First-principles data

Crystal  Space group  Case  observed  Method  Remark  Result
GeSi₅  P3m1, #156  ε_biax = +2.25% in the (0001) plane, all other strains zero  -  PET-OMat-S (machine-learned potential)  -  E(ε) − E(0) 13.25 meV/atom; mean in-plane stress σ∥ (positive = tensile) 4.282 GPa
AgCl  F-43m  -  AgCl (Fm-3m): volume = 21.33 Å³/atom (diffraction)  DFT-LDA  -  atomic volume 24.1 Å3/atom
MgZn2O3  P3m1  -3% biaxial strain in the (10-10) plane  -  DFT (PBE)  -  average electron effective mass 0.23 mₑ
4H-SiC  P63mc  +4.5% biaxial strain in the (0001) plane, other dimensions held  unstrained SiC (4H, P63mc): band gap = 3.26 eV (indirect)  GW (G₀W₀@PBEsol)  -  computed band gap 2.68 eV
Au₂PdPt  P2/m, #10  -  -  revPBE  doubtful  average DOS within approximately ±0.4 eV of the Fermi level 0.630 states/eV per atom
SiO2  C2  -  SiO2 (phase not stated): band gap = 8.8 eV (approximate value)  B3LYP  -  computed band gap 7.70 eV
SnSi₃C₂Ge₂  Cm, #8  -1% [100] uniaxial strain  -  DFT (PBE)  -  average DOS within approximately ±0.2 eV of the Fermi level 0.088 states/eV per atom; E(ε) − E(0) 1.240 meV/atom; uniaxial stress (+ tensile, − compressive) -2.229 GPa
InSc₆N₇  R3̄m, #166  biaxial ε∥ = -2%, (0001) plane  -  SevenNet-0 (machine-learned potential)  -  E(ε) − E(0) 10.55 meV/atom; mean in-plane stress σ∥ (positive = tensile) -7.370 GPa